At the GGA-PBE level, AuTlGa [No. 74] shows an average volume per atom of 22 Å³/atom.

At the GGA-PBEsol level, SnIn [No. 12] shows a shortest interatomic distance of 3.284 Å.

According to PBE+D3(BJ), As substituting for Te (next to 3 Mo) in WMoSe2Te2 [No. 156] (1 in every 8 substituted) has a theoretical largest energy gap near the Fermi level of 0.393 eV and a theoretical E_gap (HOMO-LUMO) of 0.000 eV.

At the PW91 level, Al2PAs [No. 8] (remark: doubtful: it includes the strain energy of another functional's geometry) shows an E_f of -0.6 eV per atom.

At the rSCAN level, Ti3Ta2Ru5 [No. 10] (remark: doubtful: it includes the strain energy of another functional's geometry) shows an E_f of -0.6 eV per atom.

At the PET-MAD-S 1.6 (machine-learned potential) level, a Ga2NAs(11-20) slab [No. 160] (7.2 Å thick) shows a γ_surf of 0.3 J m⁻².

According to GGA-PBE, Ag substituting for Cu in IrCuAl4 [No. 97] (1 in every 4 substituted) has an average DOS within approximately ±0.4 eV of the Fermi level of 0.428 states/eV per atom.

At the HSE level, a two-dimensional crystal of Si3H shows a theoretical band gap Eg of 1.8 eV.

At the GGA-PBE level, a NiPd(11-20) slab [No. 166] (4.0 Å thick) shows an electron work function of 4.6 eV.

According to PBE+D3, In3GaN4 [P3m1] has a theoretical E_gap (HOMO-LUMO) of 0.061 eV.

At the GGA-PBE level, the (110) surface of chalcopyrite AgGaS2 [I-42d] (6.1 Å film) shows an ionization potential of 6.0 eV.

At the r²SCAN level, Sn substituting for Sb in a sheet of InSbSe2Te (25% Sn) (remark: doubtful) shows an electron work function of 5.2 eV.

According to HSE06@PBE, the (11-20) surface of PbSb2O6 [P-31m] (5.4 Å film) has a theoretical band gap Eg of 3.9 eV. As measured, PbSb2O6 (P-31m) has an optical gap of 3.54 eV (taking the edge as indirect, at an unstated temperature, by diffuse reflectance, on a powder).

At the DFT-LDA level, a sheet of SnSSe [C2/m] (1 layer) shows an ionization potential of 6.3 eV.

According to r²SCAN, a MoNi(101) slab [No. 129] (10.9 Å thick) (remark: doubtful: it includes the strain energy of another functional's geometry) has a γ_surf of 2.8 J m⁻².

At the GGA-PBEsol level, CsRbPdCl6 [No. 216] shows a density of 3.550 g/cm³, a mean nearest-neighbour (NN) spacing of 2.594 Å, a unit cell dimension a of 10.02 Å, an average distance between Cs and its 12 nearest neighbours of 3.547 Å and an average distance between Rb and its 12 nearest neighbours of 3.547 Å.

According to GGA-PBEsol, a slab model of the (100) surface of zirconium dioxide (approximately 9 Å thick, with Ti on the outermost Zr sites) has an ionization potential of 6.0 eV.

At the PBEsol+U level, Fe substituting for Si (site 2 of 2) in HfZrSi2O8 [I-4m2] (1 in 6) (remark: doubtful) shows a net spin magnetization integrated over the cell of 4 μB and a largest local spin magnetic moment μ_spin of 3.627 μB.

According to SevenNet-0 (machine-learned potential), Ge substituting for B in AlBSb2 [No. 115] (1 in every 8 substituted) has a substitutional energy of -0.7 eV.

At the PET-OMat-S (machine-learned potential) level, As substituting for C (next to 4 Si) in SiGeC2 [P-4m2] (1 in 16) shows a substitutional energy of 2.6 eV.

At the r²SCAN level, a neutral Si-site vacancy (site 2 of 4) in TiSiC2 [No. 1] (relative to the pure elements, supercell of 48 atoms) shows a defect formation energy of 5.9 eV.

According to rVV10, a two-dimensional crystal of 2H-tantalum(IV) sulfide (layer count 1) has a cleaving energy of 0.5 J m⁻².

At the GGA-PBEsol level, a neutral Sn-site vacancy in Sn2SeTe [No. 166] (relative to the pure elements, supercell of 28 atoms) (remark: doubtful) shows a defect formation energy of 0.6 eV.

At the r²SCAN level, a neutral In-site vacancy (next to 1 N) in In4NPAs2 [No. 160] (relative to the pure elements, supercell of 32 atoms) shows a defect formation energy of 4.6 eV.

At the GGA-PBEsol level, a neutral N interstitial in MnS [R-3m] (28-atom cell) (remark: doubtful: the result may have an error that comes from the set-up or the analysis) shows a largest local spin magnetic moment μ_spin of 3.624 μB.

At the HSE03 level, BaCeO2F2 [No. 160] shows a theoretical band gap Eg of 3.3 eV.

According to DFT-LDA, a neutral Si-site vacancy in beta-silicon nitride [No. 176] (supercell of 28 atoms, under nitrogen-rich conditions) (remark: doubtful: it includes the strain energy of another functional's geometry) has a defect formation energy of 8.6 eV.

According to HSE, a rutile titania(100) slab [No. 136] (13.9 Å thick) has an electron affinity χ of 4.9 eV. Measurements on TiO2 (rutile, P42/mnm) find an electron affinity of 3.9 eV (approximate).

According to PBEsol+D3, InGaSb2 [No. 156] (remark: without LO-TO splitting) has a top zone-centre optical mode of 215 cm-1.

At the GGA-PBEsol level, InGa6Sb7 [No. 44] shows a unit cell dimension a of 4.367 Å, a unit cell dimension b of 30.56 Å and a c of 6.163 Å.

According to r²SCAN, ZrTiPd2Si4 [Pm] has an average DOS within approximately ±0.4 eV of the Fermi level of 0.401 states/eV per atom.

According to rev-vdW-DF2, a two-dimensional crystal of hafnium trisulfide has an ionization potential of 6.1 eV.